{"formula": "ZrTi3N4", "sg": "Pm-3m", "xc": "DFT (LDA)", "DOS near EF (about ±0.2 eV) [states/eV per atom]": 0.421}
{"formula": "cubic BaMoO₃", "case": "under biaxial strain of +2% in the (110) plane", "xc": "PBE+SOC", "DOS near EF (about ±0.2 eV) [states/eV per atom]": 0.391}
{"formula": "cadmium antimonide", "sg": "#61", "case": "under biaxial strain of +1.5% in the (001) plane", "xc": "vdW-DF-C09", "volume [Å³/atom]": 29.2, "experimental value": "unstrained CdSb (Pbca): volume 28.46 Å³/atom (diffraction)"}
{"formula": "WC-type zirconium monosulfide", "sg": "#187", "xc": "DFT-r2SCAN", "volume [Å³/atom]": 17.9, "experimental value": "ZrS (P4/nmm): volume 19.88 Å³/atom (diffraction)"}
{"formula": "La₂ScAlO₆ (lanthanum scandium aluminum oxide)", "sg": "#123", "xc": "MACE-MPA-0 (machine-learned potential)", "formation enthalpy [eV per atom]": -3.46}
{"formula": "ZrWO5", "sg": "I4mm", "xc": "PET-MAD-S 1.6 (machine-learned potential)", "remark": "without LO-TO splitting", "highest phonon wavenumber at q = 0 (without LO–TO splitting) [cm-1]": 1031}
{"formula": "Ir-Pt-Cu-Al compound Ir₂PtCuAl₈", "sg": "#21", "case": "-1.2% uniaxial strain parallel to [001]", "xc": "DFT-PBEsol", "elastic strain energy [meV per atom]": 0.987, "applied uniaxial stress (σ > 0 for tension) [GPa]": -1.810}
{"formula": "B1 lead sulfide", "case": "+0.75% uniaxial strain parallel to [001]", "xc": "DFT (LDA)", "lowest optical phonon frequency at Γ (imaginary shown as negative) [cm-1]": 67.64}